r²SCAN gives tetragonal Au₂ZnAl [P4mm, tetragonal] a shear modulus of 40 GPa and a Young's modulus of 107 GPa.

r²SCAN gives a (010) slab of β-K2SO4-type dirubidium molybdate a surface energy of 0.26 J/m2.

r²SCAN gives orthorhombic Zr₃₁AgGa₁₆ [Fmm2, orthorhombic] a volume of 20.3 Å³/atom.

the study of a defect (r2SCAN, against HSE06's band edges, with one trapped carrier's self-interaction removed) predicts that a Siᵢ center in orthorhombic Bi₂MoO₆ [Aea2, orthorhombic] has a defect's formation energy in mid-gap, under the growth that favours it of -0.19 eV and an interstitial's formation energy in mid-gap, from its element of -4.62 eV.

r²SCAN gives a (01-12) slab of rhombohedral Mn₅Pd₁₀In₄Sb [R-3m, rhombohedral] a work function of 4.03 eV.

r²SCAN predicts that trigonal ScCu₃Al₂ [P-3m1, trigonal] has a density of 5.56 g/cm³, an energy above competing phases of 80 meV/atom, a cohesive energy of 4.14 eV/atom and a states at Fermi level of 0.38 per eV per atom.

r²SCAN predicts that a (110) slab of cubic praseodymium dodecaboride [Fm-3m, cubic] has a surface energy of 2.69 J/m2.

G0W0 from r2SCAN gives orthorhombic BaNd₂S₄ [Pnma, orthorhombic] (remark: 4f levels left out) a least direct gap by G0W0 from r2SCAN of 3.04 eV and an excess of the least direct gap over the band gap by G0W0 from r2SCAN of 0.00 eV.

r²SCAN gives tetragonal Hf₃Sb [I-4, tetragonal] an elongation of the equilibrium shape of 1.01, a flatness of the equilibrium shape of 1, a share of the equilibrium shape on its main form of face of 27 %, a mean surface energy of the equilibrium shape of 1.64 J/m², a formation energy of a 5 nm particle of -0.155 eV per atom and a sphericity of the equilibrium shape of 0.96.

r²SCAN gives monoclinic AuRuTe₄ [P2/m, monoclinic] a density of 8.24 g/cm³, an energy above competing phases of 56 meV/atom, a cohesive energy of 3.32 eV/atom and a states at Fermi level of 0.40 per eV per atom.

r²SCAN predicts that CsCl-type ScAu has a volume of 19.4 Å³/atom. As measured, ScAu (Pm-3m) has a volume of 19.14 Å³/atom (diffraction).

r²SCAN predicts that a (001) slab of tetragonal BaSnP [P4/nmm, tetragonal] has a work function of 2.85 eV.